Calculated properties

| crystal | space group | case | lab value | functional | remark | result |
|---|---|---|---|---|---|---|
| intermetallic RhPt3Zn4 | P4/mmm | - | - | GGA-PBEsol | - | lowest ω_opt(Γ) (< 0 if imaginary) 69.38 cm^-1 |
| GaBP2 | P3m1 | +0.8% (10-10) biaxial strain | - | HSE | - | calculated direct band gap 1.795 eV |
| TaAlRu3 | Cmcm | - | - | optB88-vdW | - | near-Fermi-level density of states (DOS, window half-width ≈ 0.2 eV) 0.645 states/eV per atom |
| SrAsH | P2_1/m | -0.8% (010) biaxial strain | - | HSE | without LO-TO splitting | highest Γ-point phonon frequency 2001 cm^-1 |
| Rb2CdF2Br2 | I4/mmm | - | - | B3LYP+SOC | - | mean atomic volume 27.6 A^3/atom |
| Ge4Si3C | Pm | - | - | SG4 | - | near-Fermi-level density of states (DOS, window half-width ≈ 0.2 eV) 0.172 states/eV per atom |
| zinc-blende HgSe | F-43m | -2% biaxial strain in the (111) plane | - | HSE | - | strain energy Es 7.053 meV/atom; half-trace of the in-plane stress tensor (compression negative) -1.785 GPa |
| HfSe (hafnium selenide) | P6_3/mmc | - | - | r²SCAN | - | mean atomic volume 19.1 A^3/atom |
| Cu2Ca2AsSb | P-6m2 | -2.4% (10-10) biaxial strain | - | GGA-PBEsol | - | mean atomic volume 20.3 A^3/atom |
| FeCo2Sb (iron cobalt antimonide) | I4/mmm | - | - | SevenNet-l3i5 (machine-learned potential) | - | lowest ω_opt(Γ) (< 0 if imaginary) 126.3 cm^-1 |
| alpha-CO | - | at 1.5 GPa | CO (P213): refractive index 1.3 (film, at 632.8 nm, 20 K, laser interferometry) | HSE06+BSE | - | Eb^exc of the direct-exciton ground state 3.675 eV; lowest optically allowed excitonic transition energy 4.020 eV; n(589 nm) with excitonic effects 1.560 |
| MgCdZn3O5 (magnesium cadmium zinc oxide) | R3m | - | - | GGA-PBEsol | - | elastic modulus C13 91.74 GPa; elastic modulus C33 226.7 GPa; elastic modulus C44 23.59 GPa; Poisson's ratio (Hill) 0.384; longitudinal wave velocity of the polycrystalline aggregate 5.602 km s⁻¹; polycrystalline transverse sound velocity 2.433 km s⁻¹ |